r²SCAN+D3(BJ) gives RaSnF6 (R-3) (at 6 GPa) a cell volume per atom of 13.7 Å3/atom.

DFT (r2SCAN) predicts that yellow-phase CsPbI<sub>3</sub> has a cell volume per atom of 46.6 Å3/atom. In the lab, it shows a volume of 47.46 Å³/atom (295 K, diffraction).

DFT (PBEsol) predicts that Ta<sub>2</sub>Si (#129) has a cell volume per atom of 16.2 Å3/atom.

MS2 gives TiNbGaC (P-6m2) a cell volume per atom of 13.8 Å3/atom.